{"compound": "trigonal Mg3Sb2", "method": "revPBE", "cell volume per atom [Å3/atom]": 27.3, "experiment": "volume = 26.18 Å³/atom (diffraction)"}
{"compound": "AlZr2N MAX phase", "system": "+2.4% biaxial (0001) strain at constant perpendicular cell length", "method": "PBEsol", "mean nearest-neighbour distance [angstrom]": 2.461, "minimum first-shell distance around Zr [angstrom]": 2.277, "first-shell Zr bond distance (max.) [angstrom]": 2.277}
{"compound": "VSeTe", "space_group": "P-3m1", "method": "PBE+D3(BJ)", "formation energy [eV per atom]": -0.48}
{"compound": "μ-Fe6Ta7", "system": "treated as non-magnetic", "method": "PBEsol", "remark": "doubtful: it includes the strain energy of another functional's geometry", "ΔE relative to the FM-initialized calculation [meV per Fe atom]": 54.09}
{"compound": "MoWS2Se2", "space_group": "P-6m2", "system": "(0001) in-plane biaxial strain of +1.2%", "method": "MACE-MPA-0+D3(BJ) (machine-learned potential)", "cell volume per atom [Å3/atom]": 19.6}
{"compound": "Al2Ga2InAs5", "space_group": "I-4m2", "system": "+3% biaxial (001) strain at constant perpendicular cell length", "method": "PBEsol", "remark": "doubtful: the gap is so narrow that the bands may be inverted", "electron effective mass [m₀]": 0.02}
{"compound": "Si4GeSn3", "space_group": "P2", "system": "shear strain of +0.75% between the [001] and [010] directions", "method": "PBEsol", "electronic density of states near the Fermi level (within about 0.2 eV) [states/eV per atom]": 0.041, "E_strain [meV atom⁻¹]": 0.204, "stress in shear [GPa]": 0.345}
{"compound": "Bi2Y", "space_group": "Cmce", "system": "shear strain of +5.4% between the [001] and [100] directions", "method": "PBE", "mean nearest-neighbour distance [angstrom]": 3.188, "minimum first-shell distance around Y [angstrom]": 3.232, "first-shell Y bond distance (max.) [angstrom]": 3.505}
{"compound": "NbP", "space_group": "I41md", "method": "PBE", "cell volume per atom [Å3/atom]": 16.0}
{"compound": "chalcopyrite InAgSe2", "space_group": "I-42d", "system": "at 1.5 GPa", "method": "PBEsol", "cell volume per atom [Å3/atom]": 26.6, "experiment": "InAgSe2 (I-42d) at ambient pressure: volume = 27.27 Å³/atom (diffraction)"}
{"compound": "ReMo2TaS8", "space_group": "Pmm2", "method": "vdW-DF-C09", "remark": "doubtful: it includes the strain energy of another functional's geometry", "formation energy [eV per atom]": -1.17}
{"compound": "Ti2ZrPb3O9", "space_group": "P4/mmm", "method": "r2SCAN", "cell volume per atom [Å3/atom]": 13.0}
{"compound": "Fe2BaP2", "space_group": "I4/mmm", "system": "(100) in-plane biaxial strain of -1%", "method": "PET-OMat-S (machine-learned potential)", "cell volume per atom [Å3/atom]": 17.8, "experiment": "unstrained Fe2BaP2 (I4/mmm): volume = 18.35 Å³/atom (diffraction)"}
{"compound": "Ag2PdSn", "space_group": "Pm", "system": "-0.5% biaxial strain in the (100) plane", "method": "CHGNet 0.3.0 (machine-learned potential)", "remark": "doubtful: it relaxed to a cell whose proportions differ from the given one's by over 8%", "E_strain [meV atom⁻¹]": 0.222, "average in-plane normal stress (+ tensile, − compressive) [GPa]": -0.363}
{"compound": "Zr3TiN4", "space_group": "Cmmm", "method": "PBE", "cell volume per atom [Å3/atom]": 11.6}
{"compound": "BiInCa4", "space_group": "P4mm", "method": "PET-MAD-S 1.6 (machine-learned potential)", "min. optical phonon freq. at Γ (imag. as negative) [cm-1]": 59.94}
{"compound": "MoW6Ta", "space_group": "R-3m", "method": "LAK", "formation energy [eV per atom]": -0.05}
{"compound": "ScN", "space_group": "P-6m2", "method": "PBEsol", "cell volume per atom [Å3/atom]": 11.4, "experiment": "ScN (Fm-3m): volume = 11.39 Å³/atom (diffraction)"}
{"compound": "CuCaH3", "space_group": "Pm-3m", "method": "LDA", "electronic density of states near the Fermi level (within about 0.2 eV) [states/eV per atom]": 0.040}
{"compound": "Au3Rb3Sb2", "space_group": "R-3m", "method": "PBE", "cell volume per atom [Å3/atom]": 35.2, "experiment": "volume = 32.49 Å³/atom (diffraction)"}
{"compound": "PdNi", "space_group": "P-3m1", "system": "-1.5% uniaxial strain parallel to [1-100]", "method": "PBE", "lattice parameter a [angstrom]": 2.668, "c [angstrom]": 8.550, "density [g/cc]": 10.29, "mean nearest-neighbour distance [angstrom]": 2.535, "minimum first-shell distance around Pd [angstrom]": 2.636, "first-shell Pd bond distance (max.) [angstrom]": 2.864}
{"compound": "B6P", "space_group": "R-3m", "system": "at 1.5 GPa", "method": "PBE", "lattice parameter a [angstrom]": 5.979, "c [angstrom]": 11.82, "density [g/cc]": 2.610, "mean nearest-neighbour distance [angstrom]": 1.764, "minimum first-shell distance around B [angstrom]": 1.734, "first-shell B bond distance (max.) [angstrom]": 1.912, "experiment": "B6P (rhombohedral, R-3m) at ambient pressure: a = 5.99, c = 11.84 Å; B6P (boron carbide type, R-3m) at ambient pressure: density = 2.599 g/cm³ (300 K, pycnometric)"}
{"compound": "Ta5NbC6", "space_group": "Pmmm", "system": "-0.75% biaxial strain in the (001) plane", "method": "PBEsol", "remark": "doubtful", "electronic density of states near the Fermi level (within about 0.4 eV) [states/eV per atom]": 0.307}
{"compound": "Fe3Co3Mg2C2", "space_group": "P4mm", "system": "+1% uniaxial strain along [110]", "method": "SevenNet-0 (machine-learned potential)", "cell volume per atom [Å3/atom]": 10.9}
{"compound": "brizziite (NaSbO3)", "system": "+1% biaxial (0001) strain at constant perpendicular cell length", "method": "PBEsol", "remark": "without LO-TO splitting", "maximum zone-center phonon frequency (no LO-TO splitting) [cm-1]": 628}
{"compound": "NbLiO3", "space_group": "C2/m", "system": "(001) in-plane biaxial strain of -1%", "method": "WC", "theoretical lowest direct band-gap energy E_dir [eV]": 3.690, "experiment": "unstrained NbLiO3 (R3c): smallest direct gap = 4.12 eV (optical absorption)"}
{"compound": "InPdK", "space_group": "F-43m", "system": "at 1.5 GPa", "method": "PBE", "electronic density of states near the Fermi level (within about 0.2 eV) [states/eV per atom]": 0.522}
{"compound": "Zn5S3Se2", "space_group": "R3m", "method": "LDA", "cell volume per atom [Å3/atom]": 19.9}
{"compound": "Bi2Cd", "space_group": "P6/mmm", "method": "PET-OMAD-S (machine-learned potential)", "remark": "without LO-TO splitting", "maximum zone-center phonon frequency (no LO-TO splitting) [cm-1]": 93}
{"compound": "Ca3In2", "space_group": "P4/mbm", "method": "PBE", "cell volume per atom [Å3/atom]": 32.1}
{"compound": "Ni2Ga", "space_group": "P63/mmc", "method": "LDA", "remark": "doubtful: it includes the strain energy of another functional's geometry", "formation energy [eV per atom]": -0.38}
{"compound": "Hf2Sn2PI", "space_group": "P4mm", "method": "PET-OMat-S (machine-learned potential)", "c44 [GPa]": 23.66}